PET-MAD-S 1.6+D3(BJ) (machine-learned potential) gives rhombohedral LuRhF6 (space group R-3) an E_form of -3.07 eV atom⁻¹.
PBEsol gives orthorhombic V2BC (space group Amm2) an E_form of -0.63 eV atom⁻¹.
PBEsol predicts that tetragonal EuMnCoP2 (space group I-4m2) has an E_form of -1.03 eV atom⁻¹.
PBEsol predicts that orthorhombic Rb4AlGa3Si2Ge2 (space group Imm2) has an E_form of -0.11 eV atom⁻¹.
r2SCAN predicts that tetragonal Sc3ZnAl2 (space group P4/mmm) has an E_form of -0.48 eV atom⁻¹.
PBEsol+SOC predicts that ZrAgZn2 (space group Fm-3m) has an E_form of -0.21 eV atom⁻¹.
PBEsol predicts that monoclinic LaAlPAs (space group Cm) has an E_form of -0.78 eV atom⁻¹.
PET-MAD-S 1.6 (machine-learned potential) gives tetragonal CaAuMgSi2 (space group I-4m2) an E_form of -0.50 eV atom⁻¹.
r2SCAN gives monoclinic Ca2MoO5 (space group C2) an E_form of -2.80 eV atom⁻¹.
r2SCAN predicts that rhombohedral Ba2SrMn2O8 (space group R-3m) has an E_form of -2.55 eV atom⁻¹.
PET-OMat-S (machine-learned potential) predicts that IrNi2Ag (space group R-3m) has an E_form of 0.15 eV atom⁻¹.
PBEsol predicts that MgZn4S3Te2 (space group Imm2) has an E_form of -0.70 eV atom⁻¹.
r2SCAN gives cubic MgZrIrIn (space group F-43m) an E_form of -0.60 eV atom⁻¹.
MACE-MPA-0+D3(BJ) (machine-learned potential) gives monoclinic ScGa2AlO6 (space group C2/m) an E_form of -2.65 eV atom⁻¹.
PET-MAD-S 1.6 (machine-learned potential) gives tetragonal HfZr5Rh4Cu2 (space group I4mm) an E_form of -0.59 eV atom⁻¹.
revTPSS gives LiNbO3-type MgTiO3 (space group R3c) (remark: doubtful: it includes the strain energy of another functional's geometry) an E_form of -2.97 eV atom⁻¹. In experiments on MgTiO3 (R-3), the formation enthalpy is -1572 kJ/mol, or -3.258 eV/atom (powder, 298 K, quoted from thermochemical tables).
PBEsol+D3(BJ) predicts that AgSbTe (space group C2/c) (remark: doubtful: it includes the strain energy of another functional's geometry) has an E_form of 0.10 eV atom⁻¹.
r2SCAN+D4 predicts that monoclinic AgCuIn2S2Te2 (space group C2) has an E_form of -0.46 eV atom⁻¹.
r2SCAN+rVV10 gives monoclinic ZrPtS2Se2 (space group C2/m) an E_form of -0.97 eV atom⁻¹.
r2SCAN predicts that rhombohedral SrHfF6 (space group R-3m) has an E_form of -4.10 eV atom⁻¹.
r2SCAN gives trigonal Ga3AlNAs3 (space group P3m1) an E_form of -0.28 eV atom⁻¹.
PBEsol predicts that hexagonal CsICl2 (space group P6_3/mmc) has an E_form of -1.24 eV atom⁻¹. Experiment gives CsICl2 (R-3m) a formation enthalpy of -511 kJ/mol (powder, reaction calorimetry with aqueous silver nitrate).
r2SCAN+D3(BJ) gives tetragonal AgInCl4 (space group I-4) (remark: doubtful: it includes the strain energy of another functional's geometry) an E_form of -1.09 eV atom⁻¹.
PBEsol gives SnHg3S4 (space group P-43m) an E_form of -0.17 eV atom⁻¹.